Calculated properties

Compound, Symmetry, Theory, Cell volume per atom [Å³/atom], observed
MgAgAuIn, F-43m, r²SCAN, 18.6, -
Y2Mg2Cu, Ibam, r²SCAN, 24.2, -
Hf2Pt9Sb, P4/mmm, r²SCAN, 16.3, -
Rb4PoO4, P-1, r²SCAN, 23.5, -
SrAuO2, Pmma, r²SCAN, 15.5, -
RbCd(NO2)3, R3, r²SCAN, 14.0, volume 14.11 Å³/atom (diffraction)
CaWSbO6, C2/c, r2SCAN+U, 13.4, -
Ag2ZnBr2Cl2, Pmn21, r2SCAN+rVV10, 25.9, -
Cs2ZnPdCl6, I4/mmm, r2SCAN+rVV10, 26.9, -
Sr3Pb3Cu3O8Cl, Pm, r2SCAN+U+rVV10, 16.0, -
Y4BiTe3, Cmmm, r2SCAN+rVV10, 29.5, -
SrPdAu2Ge, Imm2, r²SCAN, 21.0, -
C11H14BrNO2, P-1, r2SCAN+rVV10, 9.3, -
In4Ga2Bi, Cmmm, r²SCAN, 25.5, -
CeScI6, P-31m, r2SCAN+rVV10, 43.4, -
C26H10N4S4, P-1, r2SCAN+rVV10, 11.5, "volume 12.22 Å³/atom (298 K, diffraction)"